First-principles data

K2 O8 Pb1 Se2 (No. 166), biaxial ε∥ = -0.8%, (11-20) plane by DFT (r2SCAN) => c-axis lattice parameter 20.98 Å, D_calc 4.828 g cm⁻³, mean nearest-neighbour distance 1.869 Å, distance from oxygen to the closest atom in its first coordination shell 1.636 Å, longest O bond length in the first coordination shell 1.653 Å, out-of-plane strain normal to (11-20) 0.683 %; vs experimental value: unstrained K2 O8 Pb1 Se2 (R-3m): a = 5.706, c = 21.134 Å (298 K, powder X-ray diffraction)
C1 Ga1 O1 Y1 (No. 166), uniaxial [1-100] strain of -1.5% by DFT (r2SCAN) => c-axis lattice parameter 31.46 Å, D_calc 5.723 g cm⁻³, mean nearest-neighbour distance 2.082 Å, distance from oxygen to the closest atom in its first coordination shell 1.926 Å, longest O bond length in the first coordination shell 1.926 Å, ⟨ε⊥⟩ 0.356 %
ZnTiF6 (R-3) by DFT (r2SCAN) => c-axis lattice parameter 13.52 Å, D_calc 3.653 g cm⁻³, mean nearest-neighbour distance 1.890 Å
B4 zinc monoxide, biaxial ε∥ = +2.4%, (10-10) plane by hybrid DFT (HSE06) => c-axis lattice parameter 5.349 Å, D_calc 5.532 g cm⁻³, mean nearest-neighbour distance 1.989 Å, distance from zinc to the closest atom in its first coordination shell 1.989 Å, longest Zn bond length in the first coordination shell 2.006 Å, out-of-plane strain normal to (10-10) -2.479 %; vs experimental value: unstrained ZnO (P63mc): a = 3.25, c = 5.206 Å, density 5.66 g/cm³ (300 K)
F6 Hf1 In1 Na1 (No. 149) by DFT (r2SCAN) (remark: doubtful: two programs disagree under PBEsol) => c-axis lattice parameter 5.578 Å
InNbO3 (P4mm) by hybrid DFT (HSE06) (remark: doubtful: two programs disagree under PBEsol) => c-axis lattice parameter 5.712 Å
ordered YOCl0.5Br0.5 (No. 99) by DFT (PBEsol) (remark: doubtful) => c-axis lattice parameter 7.553 Å
Ru2IrNi2Al5 (P4mm), +3% uniaxial strain along [100] by DFT (r2SCAN) => c-axis lattice parameter 14.29 Å, D_calc 8.341 g cm⁻³, mean nearest-neighbour distance 2.533 Å, distance from aluminum to the closest atom in its first coordination shell 2.494 Å, longest Al bond length in the first coordination shell 3.063 Å, ⟨ε⊥⟩ -0.888 %
Ba5 In1 (No. 123), biaxial ε∥ = -2.4%, (100) plane by DFT (r2SCAN) => c-axis lattice parameter 17.78 Å, D_calc 4.022 g cm⁻³, mean nearest-neighbour distance 3.938 Å, distance from barium to the closest atom in its first coordination shell 3.634 Å, longest Ba bond length in the first coordination shell 4.672 Å, out-of-plane strain normal to (100) 0.947 %
Cs2 O2 S2 W1 (No. 15), biaxial ε∥ = -2.25%, (001) plane by DFT (r2SCAN) (remark: doubtful: two programs disagree under PBEsol) => c-axis lattice parameter 10.13 Å
Ca1 O8 Zn7 (No. 156), biaxial ε∥ = +2.25%, (10-10) plane by DFT (r2SCAN) => c-axis lattice parameter 5.368 Å, D_calc 5.155 g cm⁻³, mean nearest-neighbour distance 1.988 Å, distance from zinc to the closest atom in its first coordination shell 1.949 Å, longest Zn bond length in the first coordination shell 2.024 Å, out-of-plane strain normal to (10-10) -2.722 %
ordered In0.25Ga0.75N (No. 115), uniaxial [100] strain of +2.25% by DFT (r2SCAN) => c-axis lattice parameter 9.183 Å, D_calc 6.300 g cm⁻³, mean nearest-neighbour distance 1.988 Å, distance from nitrogen to the closest atom in its first coordination shell 1.962 Å, longest N bond length in the first coordination shell 2.142 Å, ⟨ε⊥⟩ -0.620 %
calcium monosulfide (No. 194), uniaxial [11-20] strain of -1% by DFT (r2SCAN) => c-axis lattice parameter 6.916 Å, D_calc 2.563 g cm⁻³, mean nearest-neighbour distance 2.859 Å, distance from sulfur to the closest atom in its first coordination shell 2.859 Å, longest S bond length in the first coordination shell 2.868 Å, ⟨ε⊥⟩ 0.223 %; vs experimental value: unstrained CaS (oldhamite, cubic, Fm-3m): density 2.58 g/cm³
ordered Hf0.5Zr0.5GeO4 (No. 119), biaxial ε∥ = -0.8%, (100) plane by DFT (r2SCAN) => c-axis lattice parameter 6.216 Å, D_calc 6.499 g cm⁻³, mean nearest-neighbour distance 1.797 Å, distance from germanium to the closest atom in its first coordination shell 1.735 Å, longest Ge bond length in the first coordination shell 1.737 Å, out-of-plane strain normal to (100) 0.487 %
rubidium cadmium trichloride (No. 194), biaxial ε∥ = -1.5%, (10-10) plane by hybrid DFT (HSE06) => c-axis lattice parameter 6.463 Å, D_calc 3.412 g cm⁻³, mean nearest-neighbour distance 2.823 Å, distance from chlorine to the closest atom in its first coordination shell 2.628 Å, longest Cl bond length in the first coordination shell 2.639 Å, out-of-plane strain normal to (10-10) 0.936 %
3R-gallium monoselenide, uniaxial [1-100] strain of -2% by HSE06+D3 => c-axis lattice parameter 24.66 Å, D_calc 4.979 g cm⁻³, mean nearest-neighbour distance 2.441 Å, distance from gallium to the closest atom in its first coordination shell 2.440 Å, longest Ga bond length in the first coordination shell 2.455 Å, ⟨ε⊥⟩ 0.427 %; vs experimental value: unstrained GaSe (hexagonal, layered): density 5.03 g/cm³; unstrained GaSe (rhombohedral, 12 atoms per hexagonal cell, R3m): a = 3.75, c = 23.91 Å (Se-rich, 52 to 53.5 at.% Se)
Li1 Ti1 (No. 129) by DFT (r2SCAN) (remark: doubtful) => c-axis lattice parameter 9.331 Å, average nearest-neighbor distance at the 12-coordinate Li site 3.067 Å
stishovite (silicon(IV) oxide), uniaxial [100] strain of -3% by DFT (r2SCAN) => c-axis lattice parameter 2.684 Å, D_calc 4.327 g cm⁻³, mean nearest-neighbour distance 1.763 Å, distance from oxygen to the closest atom in its first coordination shell 1.763 Å, longest O bond length in the first coordination shell 1.791 Å, ⟨ε⊥⟩ 0.812 %; vs experimental value: unstrained SiO2 (stishovite, P42/mnm): a = 4.18, c = 2.667 Å, density 4.287 g/cm³ (calculated from cell)
ordered Ga0.5Al0.5O (No. 166), uniaxial [1-100] strain of +2.4% by DFT (r2SCAN) => c-axis lattice parameter 18.15 Å, D_calc 5.102 g cm⁻³, mean nearest-neighbour distance 1.931 Å, distance from aluminum to the closest atom in its first coordination shell 1.890 Å, longest Al bond length in the first coordination shell 1.922 Å, ⟨ε⊥⟩ -0.337 %
Ti2NiAu (P4mm), -1.2% biaxial strain in the (100) plane by DFT (r2SCAN) => c-axis lattice parameter 5.953 Å, D_calc 9.752 g cm⁻³, mean nearest-neighbour distance 2.614 Å, distance from titanium to the closest atom in its first coordination shell 2.526 Å, longest Ti bond length in the first coordination shell 3.214 Å, out-of-plane strain normal to (100) 1.527 %
lithium niobite (No. 194), uniaxial [11-20] strain of -3% by DFT (r2SCAN) => c-axis lattice parameter 10.48 Å, D_calc 5.855 g cm⁻³, mean nearest-neighbour distance 2.086 Å, distance from niobium to the closest atom in its first coordination shell 2.116 Å, longest Nb bond length in the first coordination shell 2.150 Å, ⟨ε⊥⟩ 0.605 %; vs experimental value: unstrained LiNbO2 (P63/mmc): a = 2.9, c = 10.46 Å (experimental value quoted from earlier work)
rhombohedral cadmium metastannate, biaxial ε∥ = -1.2%, (10-10) plane by DFT (r2SCAN) => c-axis lattice parameter 14.84 Å, D_calc 7.223 g cm⁻³, mean nearest-neighbour distance 2.077 Å, distance from cadmium to the closest atom in its first coordination shell 2.209 Å, longest Cd bond length in the first coordination shell 2.479 Å, out-of-plane strain normal to (10-10) 1.103 %; vs experimental value: unstrained CdSnO3 (R-3): a = 5.453, c = 14.96 Å; unstrained CdSnO3 (perovskite type, Pnma): density 7.615 g/cm³ (X-ray cell volume)
δ-WN (P-6m2), -1% biaxial strain in the (10-10) plane by DFT (r2SCAN) => c-axis lattice parameter 2.865 Å, D_calc 16.35 g cm⁻³, mean nearest-neighbour distance 2.176 Å, distance from tungsten to the closest atom in its first coordination shell 2.176 Å, longest W bond length in the first coordination shell 2.187 Å, out-of-plane strain normal to (10-10) 0.696 %; vs experimental value: unstrained WN (hexagonal, P-6m2): density 15940 kg/m³; unstrained WN (simple hexagonal, P-6m2): a = 2.893, c = 2.826 Å (298 K)
H6 Os1 Th1 (No. 166), biaxial ε∥ = +2%, (10-10) plane by DFT (r2SCAN) => c-axis lattice parameter 11.86 Å, D_calc 9.971 g cm⁻³, mean nearest-neighbour distance 1.788 Å, distance from osmium to the closest atom in its first coordination shell 1.686 Å, longest Os bond length in the first coordination shell 1.687 Å, out-of-plane strain normal to (10-10) -1.151 %
Ca2Cu2AsSb (P-6m2), +1.2% biaxial strain in the (10-10) plane by DFT (r2SCAN) => c-axis lattice parameter 8.190 Å, D_calc 5.073 g cm⁻³, mean nearest-neighbour distance 2.705 Å, distance from antimony to the closest atom in its first coordination shell 2.488 Å, longest Sb bond length in the first coordination shell 2.496 Å, out-of-plane strain normal to (10-10) -0.602 %
stannite CZGeSe, uniaxial [100] strain of -2.4% by DFT (r2SCAN) => c-axis lattice parameter 11.29 Å, D_calc 5.574 g cm⁻³, mean nearest-neighbour distance 2.401 Å, distance from selenium to the closest atom in its first coordination shell 2.389 Å, longest Se bond length in the first coordination shell 2.469 Å, ⟨ε⊥⟩ 0.912 %; vs experimental value: unstrained Cu2ZnGeSe4 (I-42m): c = 11.04 Å (reported as stannite, Cu/Zn disorder likely, X-ray diffraction); unstrained Cu2ZnGeSe4 (tetragonal stannite, I-42m): density 5.54 g/cm³ (calculated from X-ray cell)
CdCN2 (R-3m), +0.75% uniaxial strain along [11-20] by DFT (r2SCAN) => c-axis lattice parameter 14.53 Å, D_calc 4.774 g cm⁻³, mean nearest-neighbour distance 1.513 Å, distance from carbon to the closest atom in its first coordination shell 1.228 Å, longest C bond length in the first coordination shell 1.228 Å, ⟨ε⊥⟩ -0.213 %; vs experimental value: unstrained CdCN2 (R-3m): a = 3.532, c = 14.555 Å (diffraction)
C11b Ti2Pd, biaxial ε∥ = -1.5%, (100) plane by DFT (r2SCAN) => c-axis lattice parameter 9.772 Å, D_calc 7.139 g cm⁻³, mean nearest-neighbour distance 2.718 Å, distance from palladium to the closest atom in its first coordination shell 2.718 Å, longest Pd bond length in the first coordination shell 2.718 Å, out-of-plane strain normal to (100) 1.435 %; vs experimental value: unstrained Ti2Pd (C11b, I4/mmm): a = 3.09, c = 10.084 Å
LiNbO3-type lithium metatantalate, biaxial ε∥ = -0.8%, (10-10) plane by DFT (r2SCAN) => c-axis lattice parameter 13.69 Å, D_calc 7.537 g cm⁻³, mean nearest-neighbour distance 1.929 Å, distance from oxygen to the closest atom in its first coordination shell 1.906 Å, longest O bond length in the first coordination shell 2.280 Å, out-of-plane strain normal to (10-10) 0.476 %; vs experimental value: unstrained LiTaO3 (R3c): c = 13.784 Å (298 K); unstrained LiTaO3 (trigonal, R3c): density 7.45 g/cm³ (single crystal, 298 K)
F6 Rb3 Sb1 (No. 146) by DFT (r2SCAN) (remark: doubtful: two programs disagree under PBEsol) => c-axis lattice parameter 15.27 Å
sodium tetraselenoantimonate (No. 121) by DFT (r2SCAN) (remark: doubtful: two programs disagree under PBEsol) => c-axis lattice parameter 11.90 Å
Au2 Ba1 In1 Zn1 (No. 22) by DFT (r2SCAN) => c-axis lattice parameter 11.93 Å, D_calc 9.574 g cm⁻³, mean nearest-neighbour distance 2.904 Å, average distance d_avg from Zn to the 4 nearest atoms 2.752 Å